Simulation summary

HSE06 run on B2 CoAl, +3% biaxial strain in the (111) plane, other dimensions held finished: calculated energy band gap = 0.00 eV [expt.: unstrained CoAl (Pm-3m): band gap = 0 eV (metallic, no gap)]
HISS run on orthorhombic InGa2Sb3 (Pmm2) finished: calculated minimum vertical band gap = 0.729 eV
r²SCAN run on rocksalt CaO (remark: without LO-TO splitting) finished: highest phonon wavenumber at q = 0 (without LO–TO splitting) = 284 cm-1 [expt.: highest zone-centre phonon = 311 cm⁻¹]
PET-MAD-S 1.6+D3(BJ) (machine-learned potential) run on monoclinic ordered In0.2Al0.8Sb0.8As0.2 (Cm) finished: volume per atom = 28.5 Å³/atom
HSE06 run on trigonal MgYNi2Bi2 (P-3m1) finished: lowest zone-center optical phonon frequency (negative if imaginary) = 60.15 cm-1
PBEsol run on tetragonal YMnSi (P4/nmm) finished: magnetic moment per atom = 0.61 Bohr magnetons per atom
r²SCAN+rVV10 run on TiRuIrIn (F-43m) finished: volume per atom = 15.4 Å³/atom
HSE06 run on Al4AsSb3 (Pmm2) finished: highest zone-center phonon frequency of the computed cell = 356.9 cm-1
HSE06 run on ZnIn4P4S (R3m) finished: calculated minimum vertical band gap = 1.358 eV, hole conductivity effective mass (directional harmonic mean) = 0.246 m₀
HSE06 run on triclinic ordered Na0.5Li1.5SnO3 (P1) (remark: doubtful: it includes the strain energy of another functional's geometry) finished: excess enthalpy over a mechanical mixture of C2/c Na2SnO3 and C2/c Li2SnO3 = 20.01 meV per atom
r²SCAN+D3(BJ) run on trigonal SrCa2Se3 (P-3m1) finished: calculated minimum vertical band gap = 3.376 eV
SevenNet-0 (machine-learned potential) run on tetragonal Rh3Pt3Au2Zn4 (I4/mmm), -1.6% uniaxial strain along [001] finished: strain-induced change in total energy = 0.253 meV per atom, uniaxial stress (tension positive) = -0.341 GPa
PBEsol run on tetragonal Hf2ZrCuN (P4/mmm), on the lattice of Hf2ZrAgN finished: mean density of states in a window of roughly ±0.2 eV centred on E_F = 0.477 states/eV per atom, Drude plasma energy ħω_p averaged over directions = 4.090 eV, basal-plane Drude plasma energy ħω_p = 3.990 eV, Drude ħω_p (c-axis component) = 4.283 eV, ρ × λ (directional average) = 14.48 10⁻¹⁶ Ω m², ρλ figure of merit for basal-plane transport = 15.02 10⁻¹⁶ Ω m²
r²SCAN run on tetragonal ScPd5Si (P4/mmm) finished: formation energy = -0.85 eV per atom
PBEsol run on In6AlSb7 (I-4m2) finished: lowest zone-center optical phonon frequency (negative if imaginary) = 27.93 cm-1, direction-averaged lattice contribution to the thermal conductivity at room temperature = 8.578 W/m·K, κ_L perpendicular to c at room temperature = 9.800 W/m·K, isotopically pure lattice thermal conductivity κ_pure at room temperature, averaged over x, y and z = 8.619 W/m·K
r²SCAN run on ThCr2Si2-type GdIr2Si2, +2% biaxial strain in the (001) plane, other dimensions held finished: magnetic moment per atom = 0.00 Bohr magnetons per atom
HSE06 run on Nb5Ag (Cmmm), on the lattice of Nb5Cu (remark: without LO-TO splitting) finished: highest phonon wavenumber at q = 0 (without LO–TO splitting) = 254 cm-1
vdW-DF3-opt2 run on In2PbGeTe2 (Cm), +1% biaxial strain in the (001) plane finished: volume per atom = 35.3 Å³/atom
PBEsol run on tetragonal ordered Ti0.5Zr0.5Cu (P4mm) finished: Θ_D (elastic) = 382.5 K
r²SCAN run on ferroelectric LiNbO3, +1.2% shear strain between [0001] and [1-100] finished: static dielectric constant = 34.3 [expt.: unstrained LiNbO3 (R3c): static permittivity = 28 (single crystal, along polar axis)]
WC run on MgZnO2 (R3m) (remark: doubtful) finished: hole conductivity effective mass (directional harmonic mean) = 0.712 m₀
SevenNet-0 (machine-learned potential) run on Hf2Mn3Ir (R-3m), -1% biaxial strain in the (11-20) plane (remark: not the ground state; doubtful: it relaxed to a cell whose proportions differ from the given one's by over 8%; without LO-TO splitting) finished: highest phonon wavenumber at q = 0 (without LO–TO splitting) = 311 cm-1
mBJ run on orthorhombic YSc2AlN4 (Pmmm) finished: calculated energy band gap = 1.21 eV
AM05 run on monoclinic ordered PtTeSe0.5S0.5 (Pm) finished: volume per atom = 21.3 Å³/atom